rigid-ion Morse (force field) run on tetragonal strontium zirconium oxide in I4/mcm, no. 140 finished: atomic volume = 14.1 Å^3/atom; vs experiment: SrZrO3 (Pnma): volume = 13.79 Å³/atom (diffraction)
PET-OMat-S (machine-learned potential) run on CuSn₃ in Pm-3m, no. 221 finished: atomic volume = 23.8 Å^3/atom